Calculations on MgZnS2 in R3m with PET-OMAD-S (machine-learned potential) yield a volume of 21 Å³ per atom.

Calculations on Y4Pt4SnGe3 in P-43m with PBEsol yield a volume of 22 Å³ per atom.

With AM05, we obtain for zinc-blende SiGe in F-43m a volume of 22 Å³ per atom.

Calculations on trigonal Co1 Cu2 in P-3m1 with MACE-MPA-0 (machine-learned potential) yield a volume of 12 Å³ per atom.

Calculations on kalininite (ZnCr2S4) with PET-OMat-S (machine-learned potential) yield a volume of 18 Å³ per atom. Experiment gives it a volume of 17.78 Å³/atom (diffraction).

With PBE, we obtain for monoclinic ordered Ge0.75Si1.25C in Pm a volume of 14 Å³ per atom.

Calculations on monoclinic Mo1 S2 Te2 W1 in Cm with PET-OMAD-S+D3(BJ) (machine-learned potential) yield a volume of 20 Å³ per atom.

With PBE+D3(BJ), we obtain for hexagonal Mo1 S1 Se1 in P6_3mc a volume of 18 Å³ per atom.

Calculations on hexagonal Mg6 S2 Se1 Te3 in P-62m with PBE yield a volume of 23 Å³ per atom.

Calculations on fcc Pt with PW91 yield a volume of 16 Å³ per atom. In experiments on it, the volume is 15.08 Å³/atom (diffraction).

Calculations on trigonal C7 Si1 in P3m1 with PBEsol yield a volume of 7 Å³ per atom.

Calculations on PtGe2 in Pnnm with SevenNet-0 (machine-learned potential) yield a volume of 18 Å³ per atom. In the lab, it shows a volume of 17.39 Å³/atom (diffraction).